DFT results

## Co15 Mn2 Y2 (space group P6₃/mmc, No. 194)
r²SCAN results
mean atomic volume: 12.8 Å³/atom

## K2Ni(CO3)2 (space group R-3m)
r2SCAN+rVV10 results
mean atomic volume: 11.6 Å³/atom

## Be1 Ca2 P2 (space group Ibam, No. 72)
r2SCAN+rVV10 results
mean atomic volume: 19.9 Å³/atom

## Ca1 Li1 P1 (space group F4̄3m, No. 216)
r²SCAN results
mean atomic volume: 19.0 Å³/atom

## Fe3 O6 Ti1 (space group R3, No. 146)
r2SCAN+rVV10 results
mean atomic volume: 10.1 Å³/atom

## Fe1 O6 Os2 (space group C2/m, No. 12)
r2SCAN+U results
mean atomic volume: 10.4 Å³/atom

## Fe2 Ga2 Mn3 (space group I4/mmm, No. 139)
r²SCAN results
mean atomic volume: 13.3 Å³/atom

## O4 Pb3 (space group Pbam, No. 55)
r2SCAN+rVV10 results
mean atomic volume: 16.5 Å³/atom
observed: O4 Pb3 (P42/mbc): volume = 18.20 Å³/atom (293 K, diffraction)

## Mn2 Os1 (space group Cmcm, No. 63)
r²SCAN results
mean atomic volume: 13.9 Å³/atom

## Cu1 N2 O6 (space group C2/c, No. 15)
PBEsol results
mean atomic volume: 16.5 Å³/atom
observed: Cu1 N2 O6 (Pmn21): volume = 12.92 Å³/atom (diffraction)

## S5 Sm2 Sn1 (space group Pbam, No. 55)
r²SCAN results
mean atomic volume: 21.6 Å³/atom

## Ta6Cu5Al5Si2 (space group C2/m)
PBE results
mean atomic volume: 14.4 Å³/atom

## Ni1 Si2 Zr6 (space group I4/m, No. 87)
r²SCAN results
mean atomic volume: 19.1 Å³/atom

## TiCl2 (space group P-3m1)
r2SCAN+U results
mean atomic volume: 24.4 Å³/atom

## C2 Ca1 Mn2 (space group I4/mmm, No. 139)
r²SCAN results
mean atomic volume: 12.4 Å³/atom

## Ca2 Mn1 Sb2 (space group Ibam, No. 72)
r²SCAN results
mean atomic volume: 28.8 Å³/atom

## Cd2 Si1 Te4 (space group I4̄2m, No. 121)
HSEsol results
mean atomic volume: 33.5 Å³/atom

## Ag1 As1 Li2 Se4 (space group I4̄2m, No. 121)
r²SCAN results
mean atomic volume: 24.2 Å³/atom

## wurtzite ZnTe (space group P63mc)
r2SCAN+rVV10 results
mean atomic volume: 28.1 Å³/atom
observed: volume = 27.59 Å³/atom (diffraction)

## Mn5S6 (space group C2/m)
r²SCAN results
mean atomic volume: 17.8 Å³/atom

## Au2 Gd1 Ge2 La1 (space group P3m1, No. 156)
r²SCAN results
mean atomic volume: 22.7 Å³/atom

## Cl1 Mg2 N1 (space group R3̄m, No. 166)
r²SCAN results
mean atomic volume: 14.6 Å³/atom

## Pt3 Sb4 Th3 (space group P3m1, No. 156)
r2SCAN+rVV10 results
mean atomic volume: 28.2 Å³/atom

## LiF·3H2O (space group P6322)
r2SCAN+rVV10 results
mean atomic volume: 8.1 Å³/atom